{"formula": "Co2FeGa", "sg": "Fm-3m", "xc": "AM05", "volume [Å³ per atom]": 11, "observed": "volume = 11.80 Å³/atom (diffraction)"}
{"formula": "MoPt2-type Pt2V", "sg": "Immm, #71", "xc": "LAK", "lattice constant a [Å]": 2.772, "length of lattice vector b [Å]": 3.860, "length of lattice vector c [Å]": 8.505, "observed": "a = 2.73, b = 3.8, c = 8.323 Å (diffraction, on the paper's own axes)"}
{"formula": "Pd3Gd", "sg": "Pm-3m, #221", "xc": "HSE06", "volume [Å³ per atom]": 18, "observed": "volume = 16.98 Å³/atom (diffraction)"}
{"formula": "TiCl4", "sg": "P2_1/c, #14", "xc": "PBEsol", "ΔE_f [eV atom⁻¹]": -1.6}
{"formula": "Na2In2GeS6", "sg": "Cc", "case": "on the r2SCAN+rVV10 structure", "xc": "r²SCANh", "calculated band-gap energy [eV]": 3.4, "observed": "band gap = 3.17 eV (powder, 298 K, UV-vis diffuse reflectance)"}
{"formula": "Cs2TlAgBr6", "sg": "Fm-3m", "xc": "MS2", "volume [Å³ per atom]": 34}
{"formula": "Fe5Tb3O12", "sg": "Ia-3d, #230", "xc": "r²SCAN+D3", "volume [Å³ per atom]": 12, "observed": "volume = 12.02 Å³/atom (diffraction)"}
{"formula": "fluorite-type CoSi2", "sg": "Fm-3m", "xc": "PBE+D3", "volume [Å³ per atom]": 12, "observed": "volume = 12.87 Å³/atom (diffraction)"}
{"formula": "CoSc2", "sg": "I4/mcm, #140", "xc": "PBEsol", "lattice constant a [Å]": 6.212, "length of lattice vector c [Å]": 5.550, "observed": "a = 6.375, c = 5.616 Å (CuAl2 type)"}
{"formula": "orthorhombic RhLaO3", "case": "structure relaxed at the r²SCAN level", "xc": "B3LYP", "calculated minimum vertical gap between the valence and conduction bands [eV]": 2.46, "observed": "band gap = 1.6 eV"}
{"formula": "tetragonal BiOBr", "xc": "r²SCANh", "ΔE_f [eV atom⁻¹]": -1.2, "observed": "formation enthalpy = -297 kJ/mol"}
{"formula": "orthorhombic PdSe2", "xc": "HSE06", "lattice constant a [Å]": 5.700, "length of lattice vector b [Å]": 5.854, "length of lattice vector c [Å]": 9.003, "observed": "a = 5.741, b = 5.866, c = 7.691 Å (powder, on the paper's own axes)"}
{"formula": "GdRh2Si2", "sg": "I4/mmm", "xc": "vdW-DF2", "ΔE_f [eV atom⁻¹]": -0.9}
{"formula": "La3Ni", "sg": "Pnma", "xc": "LAK", "net magnetization [μB per atom]": 0.3}
{"formula": "KCu4AsS4", "sg": "P21", "xc": "PBEsol", "ΔE_f [eV atom⁻¹]": -0.4}
{"formula": "shandite-type Sn2Co3S2", "xc": "r²SCAN+rVV10", "site-resolved spin magnetic moment of Co [Bohr magnetons]": 0.43, "observed": "ordered moment = 0.32 μB (rhombohedral shandite-type, kagome Co layers, single crystal, for Co, 2 K, bulk magnetization)"}
{"formula": "spinel Co3O4", "xc": "optB86b-vdW", "calculated minimum vertical gap between the valence and conduction bands [eV]": 0.30}
{"formula": "AgVO8I2", "sg": "Pccn, #56", "xc": "r²SCAN0", "lattice constant a [Å]": 10.588, "length of lattice vector b [Å]": 17.941, "length of lattice vector c [Å]": 14.114}
{"formula": "rock-salt LiI", "xc": "RPBE", "calculated minimum vertical gap between the valence and conduction bands [eV]": 4.21, "observed": "band gap = 6.1 eV (rock salt, mostly low-temperature values)"}
{"formula": "SrSeO4", "sg": "P2_1/c, #14", "xc": "SCAN", "lattice constant a [Å]": 6.834, "length of lattice vector b [Å]": 7.318, "length of lattice vector c [Å]": 8.632, "interaxial angle β [°]": 127.04, "observed": "b = 7.34 Å (single crystal, single-crystal X-ray diffraction, on the paper's own axes)"}
{"formula": "Nb2K3AsSe11", "sg": "Cc, #9", "case": "after r2SCAN+rVV10 structural relaxation", "xc": "DD-RSH-CAM with spin-orbit coupling", "calculated minimum vertical gap between the valence and conduction bands [eV]": 2.27}
{"formula": "filled skutterudite Fe4PrP12", "xc": "HSE06", "bulk modulus B_0 [GPa]": 169}
{"formula": "CdBi2S4", "sg": "C2/m, #12", "xc": "r²SCANh", "calculated band-gap energy [eV]": 2.2}
{"formula": "Mn2ZnO4", "sg": "I4_1/amd, #141", "xc": "revTPSS", "remark": "in its own antiferromagnetic order", "net magnetization [μB per atom]": 0.0}